Simulation summary

Q: What does PBEsol+DMFT give for niobium tungsten carbide (NbWC) (space group P4/nmm, No. 129)?
A: The largest lasting moment of a d shell in the paramagnet is 0.052 μB, the largest instantaneous moment of a d shell is 1.667 μB and the mass enhancement of the quasiparticles is 1.033.

Task: estimate the DFT-r2SCAN result for MoIr3 intermetallic (space group P6_3/mmc, No. 194).
Answer: density 19.41 g/cm³, mean distance to the nearest neighbour 2.707 Å, lattice constant a 5.503 Å, lattice constant c 4.387 Å and mean distance from the Ir site to its 12 nearest neighbours 2.730 Å
Measurements on MoIr3 (P63/mmc) find a = 5.487, c = 4.385 Å (polycrystal, X-ray powder diffraction).

Q: What does optB88-vdW give for Ni5Cu intermetallic (space group P4/mmm, No. 123)?
A: The formation energy is 0.0 eV per atom.

Task: estimate the SevenNet-0 (machine-learned potential) result for Ti3Cr2 intermetallic (space group R-3m, No. 166) (remark: doubtful: it relaxed to a cell whose proportions differ from the given one's by over 8%).
Answer: shear modulus (Hill average) 22.17 GPa, Young's modulus (Hill average) 62.82 GPa, elastic constant C11 169.0 GPa, elastic constant C12 128.9 GPa, elastic constant C13 85.60 GPa and elastic constant C33 196.1 GPa

Task: estimate the MN15-L result for indium gallium arsenide (InGa4As5) (space group I-4m2, No. 119).
Answer: theoretical band gap 1.2 eV
In the lab, Ga0.8In0.2As (alloy, F-43m) shows a band gap of 1.13 eV (film, 300 K, direct, epitaxial single crystal on (100) GaAs, n = 1e17 to 1e18 cm-3, electroreflectance).

Task: estimate the PBEsol+D3(BJ)-ATM result for magnesium gallium selenide (MgGa2Se4) (space group P-42m, No. 111).
Answer: shear modulus (Hill average) 20.20 GPa, Young's modulus (Hill average) 52.63 GPa, elastic constant C11 67.43 GPa, elastic constant C12 49.94 GPa and elastic constant C13 30.63 GPa

Q: What does DFT-PBEsol give for Mg2SO (space group Cmmm, No. 65) (+1.8% shear strain between [010] and [100])?
A: The energy relative to the unstrained cell is 0.206 meV/atom and the shear stress is 0.211 GPa.

Task: estimate the DFT-PBEsol result for ScLiZnAl intermetallic (space group F-43m, No. 216).
Answer: density of states within about 0.2 eV of the Fermi level 0.381 states/eV per atom, mean Fermi velocity 5.740 10⁵ m/s, shear modulus (Hill average) 49.72 GPa, Young's modulus (Hill average) 121.8 GPa, elastic constant C11 116.0 GPa and elastic constant C12 52.83 GPa

Task: estimate the MACE-MPA-0 (machine-learned potential) result for hafnium platinum nickel germanide (Hf2PtNiGe2) (space group R3m, No. 160).
Answer: volume 18 Å³ per atom

Q: What does DFT-HSE06 give for CaPdSiN (space group P4/nmm, No. 129)?
A: The theoretical band gap is 0.0 eV.

Task: estimate the DFT-HSE06 result for CoNi2Cu3Zn3Al3 (space group Cmm2).
Answer: theoretical band gap 0.0 eV

Task: estimate the DFT-r2SCAN result for NbMoRuNi intermetallic (space group P-1, No. 2).
Answer: volume 14 Å³ per atom